Computed values

Zn2SSe (space group P3m1, #156), +3% (0001) biaxial strain
functional: PBE
static ε_r: 11

La2ScAlO6 (space group I4/m, #87)
functional: PBEsol
static ε_r: 34

SbI3Cl8 (space group P-1, #2)
functional: PBE+D3(BJ)
remark: doubtful
static ε_r: 7

InAlB2N4 (space group Pm, #6)
functional: PBE
remark: doubtful
static ε_r: 11

LaYO3 (space group P3m1, #156), -1.2% uniaxial strain parallel to [1-100]
functional: PBE
static ε_r: 24
lab value: LaYO3 (Pnma): static permittivity 29 (film, La2O3 and Y2O3 combined 1:1)

2H-YCuO2 (space group P63/mmc), at 9 GPa
functional: PBE
static ε_r: 10

HgF2 (space group Fm-3m, #225)
functional: PBE+D3(BJ)
remark: doubtful
static ε_r: 12

wurtzite GaN (space group P6_3mc, #186), +1% (0001) biaxial strain
functional: PBE
static ε_r: 11
lab value: unstrained GaN (wurtzite, P63mc): static permittivity 9

wurtzite MgO, +1.6% strain along [11-20], no Poisson relaxation
functional: PBEsol
static ε_r: 6
lab value: unstrained MgO (phase not stated): static permittivity 9.65 (298 K, 10^2 to 10^8 Hz)

GaScO3 (space group P3m1)
functional: PBE+D3(BJ)
static ε_r: 13

Sc2InGaO6 (space group R3, #146), +3% uniaxial strain parallel to [1-100]
functional: r2SCAN+D3(BJ)
static ε_r: 17

Rb2PtF6 (space group P-3m1, #164), sheared by +1.5% between the [11-20] and [1-100] axes
functional: PBE
static ε_r: 7

rhombohedral LaAlO3 (space group R-3c, #167)
functional: PBEsol
static ε_r: 27
lab value: static permittivity 23 (rhombohedral perovskite, 298 K)

Na3LiI4 (space group P-43m, #215)
functional: PBEsol
static ε_r: 4

NaLiClBr (space group R3m, #160)
functional: PBE
static ε_r: 13

MgS (space group P6_3mc, #186), -2.25% (11-20) biaxial strain, out-of-plane dimension fixed
functional: PBEsol
static ε_r: 6
lab value: unstrained MgS (rock salt, Fm-3m): static permittivity 11

Al3PAs2 (space group I-4m2, #119), +3.6% strain along [001], no Poisson relaxation
functional: PBE
static ε_r: 12

3C-SiC, pressurized to 10 GPa
functional: PW91
static ε_r: 10
lab value: SiC (3C, F-43m) at ambient pressure: static permittivity 9.7 (300 K)

HfO2 (space group P42/nmc)
functional: PBEsol
remark: doubtful
static ε_r: 61
lab value: HfO2 (phase not stated): static permittivity 25 (gate dielectric)

GaInO3 (space group P63/mmc)
functional: PBE
static ε_r: 13

anatase (TiO2)
functional: PBE
static ε_r: 63
lab value: static permittivity 31 (anatase, 298 K, at 1 MHz)

HfZrO4 (space group Cmmm, #65), +2% uniaxial strain parallel to [100]
functional: PBEsol
static ε_r: 33
lab value: Hf0.5Zr0.5O2 (ferroelectric orthorhombic, Pca21): static permittivity 40 (film, 10 nm, C-V measurement)

YScGaN3 (space group P3m1, #156), -3% (0001) biaxial strain
functional: PBE
static ε_r: 48

Mg2SSe (space group P-4m2), +1% biaxial strain in the (001) plane
functional: PBEsol
static ε_r: 7

CaHgOS (space group P6_3mc, #186)
functional: PBEsol
remark: doubtful
static ε_r: 21

ScInN2 (space group Pmn2_1, #31), +2.4% strain along [001], no Poisson relaxation
functional: r2SCAN
static ε_r: 12

In3AlP4 (space group P-43m), +2.4% biaxial strain in the (001) plane, other dimensions held
functional: r2SCAN
static ε_r: 12

Ba2ZrTiO6 (space group Fm-3m, #225), input cell with Fm-3m symmetry
functional: PBEsol
static ε_r: 109

SrMgS2 (space group R-3m)
functional: PBE
static ε_r: 15

tetragonal LaOF (space group P4/nmm), -3.6% uniaxial strain along [110], other dimensions held
functional: PBEsol
static ε_r: 13

MgBe2As2 (space group P-3m1)
functional: r2SCAN+D4
static ε_r: 17

C2Si (space group P3m1, #156), -3.6% (0001) biaxial strain
functional: PBE
static ε_r: 9